[DFT-LDA] GeSi2 [C2/m, No. 12] (remark: doubtful): average electron effective mass = 0.27 m₀
[DFT (PBE)] L12 TiRh3: volume = 14.2 Å³ per atom; vs observed: volume = 13.96 Å³/atom (diffraction)
[GW (G₀W₀@PBE)] ordered AlAs0.5Sb0.5 [P3m1, No. 156], (0001) in-plane biaxial strain of -2%: computed lowest direct bandgap = 1.009 eV
[DFT (PBE)] GaYO3 [R-3c, No. 167]: average electron effective mass = 0.50 m₀
[DFT (PBE)] HfZr3O8 [Amm2], +1.5% biaxial strain in the (001) plane: d_max from Hf to its first coordination shell = 2.082 Å, out-of-plane strain ε_⊥ for the (001) orientation = -0.563 %
[DFT (PBE)] NiCu4Al2 [R3m], +1.5% biaxial strain in the (0001) plane: volume = 13.0 Å³ per atom
[DFT (r2SCAN)] MgTaNbO6 [P-42_1m, No. 113], -2.4% strain along [001], no Poisson relaxation (remark: without LO-TO splitting): highest optical phonon frequency at Γ = 900 cm⁻¹
[PET-OMAD-S (machine-learned potential)] ordered In0.75Al0.25N [Pm, No. 6], +2% strain along [100], no Poisson relaxation: strain energy E_s = 4.613 meV/atom, uniaxial stress σ (positive in tension) = 5.130 GPa